{"compound": "L10 iron platinum", "system": "P = 10 GPa", "experiment": "FePt (P4/mmm) at ambient pressure: volume 13.80 Å³/atom (diffraction)", "method": "CHGNet 0.3.0 (machine-learned potential)", "volume [Å³ per atom]": 12.7}